Computed values

formula & space group & system & method & volume [Å³/atom] & measured \\
\hline
rhombohedral YKS$_{2}$ & R$\bar{3}$m, #166 & - & DFT (PBEsol) & 25.0 & volume = 25.54 Å³/atom (293 K, diffraction) \\
blue gold (In$_{2}$Au) & - & (111) biaxial strain, ε = +3% & RPBE & 27.4 & unstrained In2Au (Fm-3m): volume = 22.91 Å³/atom (diffraction) \\
B1 LiF & - & +0.5% strain applied along the [001] axis & DFT (r2SCAN) & 8.0 & unstrained LiF (Fm-3m): volume = 8.17 Å³/atom (diffraction) \\
wurtzite BeO & P6$_{3}$mc, #186 & (0001) biaxial strain, ε = -1% & DFT (PBEsol) & 6.8 & unstrained BeO (P63mc): volume = 6.90 Å³/atom (diffraction) \\
monoclinic ordered W$_{0.5}$Mo$_{0.5}$ & P2$_{1}$/m, #11 & - & DFT (r2SCAN) & 15.8 & - \\
TlLi2Sb & Fm-3m & - & r²SCAN+D3(BJ) & 21.1 & - \\
AlSb & F-43m & - & optB86b-vdW & 29.8 & volume = 28.86 Å³/atom (diffraction) \\
B2 AlCo & Pm$\bar{3}$m, #221 & - & DFT (r2SCAN) & 11.3 & - \\
B1 HfC & - & (110) biaxial strain, ε = +1% & DFT (r2SCAN) & 12.7 & - \\
rhombohedral SnB$_{3}$ & R$\bar{3}$m, #166 & - & DFT (PBEsol) & 11.8 & - \\
orthorhombic MoVN$_{2}$ & Imm2, #44 & - & PET-MAD-S 1.6 (machine-learned potential) & 9.3 & - \\
tetragonal Ni$_{2}$CaAs$_{2}$ & I4/mmm, #139 & - & PET-OMAD-S (machine-learned potential) & 16.1 & - \\
beta-NaN$_{3}$ & - & (0001) biaxial strain, ε = -0.8% & DFT (LDA) & 13.3 & - \\
Ba2SrHg3 & P-3m1 & - & DFT (LDA) & 31.4 & - \\
TaAs2 & I4/mmm & - & DFT (r2SCAN) & 16.6 & - \\
CuAu-ordered InGaP2 & P-4m2 & - & PBE+D3(BJ) & 23.1 & - \\